Simulation summary

As measured, ZnFe2O4 (Fd-3m) has a bulk modulus of 182.4 GPa (from ultrasonic elastic constants of Li et al.). When spinel zinc iron oxide (space group Fd-3m) is calculated with r2SCAN+U, the highest mode slope is 5.0 cm-1/GPa, the highest mode Gruneisen parameter is 1.38, the least Gruneisen parameter of modes from 50 cm-1 is 0.0 and the bulk modulus is 185 GPa.

When SrNi4O8 (strontium nickel oxide) (space group R-3m) is calculated with r2SCAN+U, the highest mode slope is 2.7 cm-1/GPa, the highest mode Gruneisen parameter is 0.40, the least Gruneisen parameter of modes from 50 cm-1 is -0.09 and the bulk modulus is 97 GPa.

When MgCo6P4 (magnesium cobalt phosphide) (space group P-6m2) is calculated with DFT (r2SCAN), the highest mode slope is 4.1 cm-1/GPa, the highest mode Gruneisen parameter is 1.89, the least Gruneisen parameter of modes from 50 cm-1 is 1.15 and the bulk modulus is 209 GPa.

When Ni3Cu (space group P4/mmm) is calculated with DFT (r2SCAN), the highest mode slope is 3.0 cm-1/GPa, the highest mode Gruneisen parameter is 2.08, the least Gruneisen parameter of modes from 50 cm-1 is 1.77 and the bulk modulus is 203 GPa.

When Ba3In(BO3)3 (space group R-3) is calculated with DFT (r2SCAN), the highest mode slope is 5.0 cm-1/GPa, the highest mode Gruneisen parameter is 0.33, the least Gruneisen parameter of modes from 50 cm-1 is -0.06 and the bulk modulus is 85 GPa.

When HgCdAsBr (space group Pmma) is calculated with r2SCAN+rVV10, the highest mode slope is 3.7 cm-1/GPa, the highest mode Gruneisen parameter is 0.34, the least Gruneisen parameter of modes from 50 cm-1 is -0.2 and the bulk modulus is 23 GPa.

We ran DFT (r2SCAN) on Zn2Sn3O8 (zinc tin oxide) (space group C2/m) and found that its highest mode slope is 5.4 cm-1/GPa, its highest mode Gruneisen parameter is 1.06, its least Gruneisen parameter of modes from 50 cm-1 is -1.7 and its bulk modulus is 127 GPa.

We ran DFT (r2SCAN) on SrPt5 (space group P6/mmm) and found that its highest mode slope is 3.5 cm-1/GPa, its highest mode Gruneisen parameter is 2.87, its least Gruneisen parameter of modes from 50 cm-1 is -0.9 and its bulk modulus is 172 GPa.

We ran DFT (r2SCAN) on Zr9Ni2P4 (zirconium nickel phosphide) (space group P4/mbm) and found that its highest mode slope is 4.3 cm-1/GPa, its highest mode Gruneisen parameter is 1.78, its least Gruneisen parameter of modes from 50 cm-1 is 0.9 and its bulk modulus is 146 GPa.

We ran DFT (r2SCAN) on orthorhombic ZnGeN2 (space group Pna21) and found that its highest mode slope is 4.8 cm-1/GPa, its highest mode Gruneisen parameter is 1.14, its least Gruneisen parameter of modes from 50 cm-1 is -0.1 and its bulk modulus is 186 GPa.

In the lab, MgB2 (P6/mmm) shows a bulk modulus of 155 GPa (hexagonal MgB2 (AlB2 type), powder, 300 K, synchrotron x-ray diffraction in diamond anvil cell). We ran DFT (r2SCAN) on hexagonal magnesium diboride (remark: In frozen waves, with the same functional and other k-points, the mode nearest to the one at 526 cm⁻¹ lies at 547, so that frequency is doubtful) and found that its highest mode slope is 3.0 cm-1/GPa, its highest mode Gruneisen parameter is 0.64, its least Gruneisen parameter of modes from 50 cm-1 is 0.64 and its bulk modulus is 149 GPa.

When V2CP MAX phase is calculated with DFT (r2SCAN), the highest mode slope is 4.0 cm-1/GPa, the highest mode Gruneisen parameter is 1.48, the least Gruneisen parameter of modes from 50 cm-1 is 1.1 and the bulk modulus is 236 GPa.

When intermetallic Fe7Pt (space group Im-3m) is calculated with DFT (r2SCAN), the highest mode slope is 3.3 cm-1/GPa, the highest mode Gruneisen parameter is 2.10, the least Gruneisen parameter of modes from 50 cm-1 is 1.35 and the bulk modulus is 194 GPa.

When ZnMoN2 (zinc molybdenum nitride) (space group P6_3mc) is calculated with DFT (r2SCAN), the highest mode slope is 4.8 cm-1/GPa, the highest mode Gruneisen parameter is 1.40, the least Gruneisen parameter of modes from 50 cm-1 is -3.1 and the bulk modulus is 253 GPa.

When hafnon (hafnium(IV) silicate) is calculated with DFT (r2SCAN), the highest mode slope is 5.7 cm-1/GPa, the highest mode Gruneisen parameter is 1.29, the least Gruneisen parameter of modes from 50 cm-1 is -5.4 and the bulk modulus is 235 GPa.

We ran DFT (r2SCAN) on ThRh2Si2 (thorium rhodium silicide) (space group I4/mmm) and found that its highest mode slope is 5.9 cm-1/GPa, its highest mode Gruneisen parameter is 2.61, its least Gruneisen parameter of modes from 50 cm-1 is 1.64 and its bulk modulus is 176 GPa.

When BaFe2Se4 (space group I4/m) is calculated with DFT (r2SCAN), the highest mode slope is 8.2 cm-1/GPa, the highest mode Gruneisen parameter is 0.72, the least Gruneisen parameter of modes from 50 cm-1 is 0.1 and the bulk modulus is 27 GPa.

When intermetallic TmTl3 (space group Pm-3m) is calculated with DFT (r2SCAN), the highest mode slope is 4.0 cm-1/GPa, the highest mode Gruneisen parameter is 2.20, the least Gruneisen parameter of modes from 50 cm-1 is 2.2 and the bulk modulus is 56 GPa.

When CrTiF6 (chromium titanium fluoride) (space group P-1) is calculated with r2SCAN+U, the highest mode slope is -2.2 cm-1/GPa, the highest mode Gruneisen parameter is -0.09, the least Gruneisen parameter of modes from 50 cm-1 is -0.16 and the bulk modulus is 27 GPa.

When Al8SbAs7 (space group F-43m) is calculated with DFT (r2SCAN), the highest mode slope is 4.6 cm-1/GPa, the highest mode Gruneisen parameter is 0.85, the least Gruneisen parameter of modes from 50 cm-1 is -1.4 and the bulk modulus is 72 GPa.

We ran DFT (r2SCAN) on Ca3Sc2Ge3O12 (space group Ia-3d) and found that its highest mode slope is 4.8 cm-1/GPa, its highest mode Gruneisen parameter is 0.76, its least Gruneisen parameter of modes from 50 cm-1 is 0.45 and its bulk modulus is 131 GPa.

In the lab, NbSe2 (P63/mmc) shows a bulk modulus of 41 GPa. We ran r2SCAN+rVV10 on 3R-NbSe2 (space group R3m) and found that its highest mode slope is 1.2 cm-1/GPa, its highest mode Gruneisen parameter is 0.14, its least Gruneisen parameter of modes from 50 cm-1 is 0.14 and its bulk modulus is 35 GPa.

We ran DFT (r2SCAN) on Sc2Se2S (space group C2/m) and found that its highest mode slope is 4.0 cm-1/GPa, its highest mode Gruneisen parameter is 0.69, its least Gruneisen parameter of modes from 50 cm-1 is 0.35 and its bulk modulus is 55 GPa.

We ran DFT (r2SCAN) on cesium tetrafluoroarsenite (space group P2_1) and found that its highest mode slope is 3.4 cm-1/GPa, its highest mode Gruneisen parameter is 0.07, its least Gruneisen parameter of modes from 50 cm-1 is -0.15 and its bulk modulus is 14 GPa.